First-principles data

We ran vdW-DF-cx on GeS2 (P6_3mc) and found that its formation energy from the elements is -0.29 eV/atom. When GeS2 (P21/c) is measured, the formation enthalpy is -125 kJ/mol (at 298 K, by fluorine bomb calorimetry).

We ran r²SCAN on Mg2ScCr3S8 (R-3m) and found that its formation energy from the elements is -1.43 eV/atom.

We ran HSEsol on Cs16LiAg7Nd8Br48 (Fm-3m) and found that its formation energy from the elements is -1.78 eV/atom.

When Na2Mn3O7 (P-1) is calculated with HSE, the formation energy from the elements is -1.76 eV/atom.

We ran r²SCAN on KYSiS4 (P2_1) and found that its formation energy from the elements is -1.65 eV/atom.

We ran r²SCAN on Li5As4 (C2/m) and found that its formation energy from the elements is -0.61 eV/atom.

We ran r²SCAN on Sc7TaW12O48 (P1) and found that its formation energy from the elements is -2.73 eV/atom.

We ran r2SCAN+rVV10 on Nd2BiN (P4/nmm) and found that its formation energy from the elements is -1.43 eV/atom.